DFT results

Within GGA-PBEsol, BaCu2O2 (space group #141) (fixed SrCu2O2 cell) is found to have an electron band mass of 0.31 m_0.

Within GGA-PBEsol, Y2Mo2O7 (space group Fd-3m) (+1.6% uniaxial strain along [001], other dimensions held) is found to have a density of electronic states g(E) within roughly 0.4 eV on either side of the Fermi level of 0.302 states/eV per atom, a degree of spin polarisation around EF of 85.68 %, a maximum site-projected spin moment of 1.083 μB, a ΔE vs. the undeformed cell of 2.880 meV atom⁻¹ and a σ_uniaxial (tensile > 0) of 5.021 GPa.

Within LDA, Pt3Cu5 (space group #65) is found to have a density of electronic states g(E) within roughly 0.2 eV on either side of the Fermi level of 0.560 states/eV per atom.

ordered Cd0.5Zn0.5Pd (space group #225) was studied in LDA, where its formation energy equals -0.47 eV atom⁻¹.

In experiments on PdSi (MnP type, Pnma) at ambient pressure, the density is 7.693 g/cm³ (X-ray density). PdSi (space group #194) (under 3 GPa) was studied in r²SCAN, where its crystallographic density Dx equals 7.266 g/cm^3, its mean nearest-neighbour distance equals 2.492 angstrom and its minimum distance from Pd to any other atom equals 2.492 angstrom.

Within HSE, Sr2Ni6Sn (space group #12) is found to have a formation energy of 0.04 eV atom⁻¹.

Experiment gives Y2SiO5 (C2/c) a refractive index of 1.8 (at 420 nm, at emission peak wavelength). Y2SiO5 (space group #62) was studied in GGA-PBEsol, where its threshold energy for strong absorption (10 per micrometer) equals 5.308 eV, its R(589 nm) equals 9.483 %, its n(589 nm) equals 1.890, its 589 nm extinction coefficient equals 0.000, its n(193 nm) equals 2.523 and its 193 nm extinction coefficient equals 0.533.

Experiment gives unstrained RuB (P-6m2) a = 2.851, c = 2.855 Å (experimental value quoted from the source's ref. 10). Within r²SCAN, RuB (space group #187) (uniaxial strain ∥ [11-20]: +1.6%) is found to have a lattice parameter along the a axis of 2.861 angstrom, a c-axis lattice parameter of 2.840 angstrom, a crystallographic density Dx of 9.138 g/cm^3, a mean nearest-neighbour distance of 2.177 angstrom, a minimum distance from B to its nearest neighbors of 2.177 angstrom and a first-shell B bond distance (max.) of 2.188 angstrom.